First-principles data

| Crystal | Space group | System | measured | Theory | Remark | Result |
|---|---|---|---|---|---|---|
| TaMoSe3Te | P3m1 | - | - | MS2 | doubtful: it includes the strain energy of another functional's geometry | E_form -0.59 eV/atom |
| Sn2ZnO3(100) surface | C2/m | film thickness 13.3 Å | - | DFT-LDA | doubtful: it includes the strain energy of another functional's geometry | γ_surf 0.62 J m-2 |
| Hf2Zr3C2N3 | Immm | (010) surface, 6.8 Å film | - | PET-OMAD-S (machine-learned potential) | - | γ_surf 1.64 J m-2 |
| ordered Hg0.4Zn0.6S0.8Se0.2 | Imm2 | - | - | DFT (PBEsol) | - | me* 0.07 m_0 |
| ordered Ga0.5Al0.5As | Pmn2_1 | - | - | PW91 | doubtful: it includes the strain energy of another functional's geometry | E_form -0.43 eV/atom |
| NdGaO3 | R-3c | - | NdGaO3 (Pnma): volume 11.44 Å³/atom (diffraction) | DFT (PBEsol) | - | average volume per atom 11.3 Å3/atom |
| InAlO3 | P6_3/mmc | neutral indium-site vacancy, simulation box of 30 atoms | - | HSE03 | - | calculated largest Eg near the Fermi energy 2.723 eV; calculated electronic gap between occupied and empty levels 0.160 eV; total spin magnetic moment of the cell 3 μB; maximum spin magnetic moment on a single atom 0.324 μB |
| vacancy-ordered double perovskite Cs2TeI6(111) surface | - | film thickness 20.1 Å | - | SCAN | - | ionization energy 5.98 eV |